[r2SCAN] SrSc2S4 [Cmcm]: atomic volume = 21.7 Å³ per atom [lab value: SrSc2S4 (Pnma): volume = 21.44 Å³/atom (diffraction)]
[r2SCAN+rVV10] NH4Cd2F5 [Pmmn]: atomic volume = 10.1 Å³ per atom